First-principles data

CoCu2Sr2O2S2 in I4/mmm, tetragonal by DFT-r2SCAN => magnetization 0.00 T, FM stabilisation energy against the most favourable competing order -98 meV per magnetic atom
Zn3Ni in P6_3/mmc, hexagonal, (11-20) surface, spin-unpolarized by DFT-r2SCAN => vacuum work function 4.3 eV
Tl2In2SeS3 in Fmm2, (001) surface by r²SCAN+rVV10 => surface energy per unit area 0.3 J m⁻²
Al2C3N6 in C2/m, monoclinic, (13-1) surface by DFT-r2SCAN => VBM depth below vacuum 6.1 eV
Ga2Ir4CsGe2 in I4/mmm, tetragonal by r²SCAN+rVV10 => total magnetic moment per atom 0.0 μB per atom
PbZn8Sn3O16 in P2 by r²SCAN+rVV10 => total magnetic moment per atom 0.0 μB per atom
Sr2InF7 in P21/c by a learned potential, on a structure that the potential relaxed and DFT didn't => volume of the MLFF-optimized structure without DFT optimization 13.66 Å3/atom, MLIP formation energy (MLIP-relaxed structure, no DFT relaxation) -3.687 eV per atom, machine-learned force field energy above the hull of competing phases (MLFF-optimised geometry, not optimised by DFT) -29 meV atom⁻¹ [experiment: volume = 13.81 Å³/atom (diffraction)]
TaBiNa2O6 in P2_1/c, monoclinic, (010) surface by band alignment in G0W0 (on r²SCAN's bands) => G0W0 ionization potential 7.65 eV, EA (G0W0, most stable surface) 4.59 eV
Bi2Sn8HgIr7Rh2 in R-3m, rhombohedral by DFT-r2SCAN => V/N 21 Å3/atom
NiPd2Hg2Al2 in Cmmm, (010) surface, no spin by DFT-r2SCAN => surface energy per unit area 0.6 J m⁻²
Y2IrO6 in P21/c by DFT-r2SCAN => maximum atomic magnetic moment μ_max 1.13 μB, magnetization 0.00 T, FM stabilisation energy against the most favourable competing order -30 meV per magnetic atom
PtTe2 in Pnnm by DFT-r2SCAN => V/N 26 Å3/atom [experiment: PtTe2 (P-3m1): volume = 24.43 Å³/atom (diffraction)]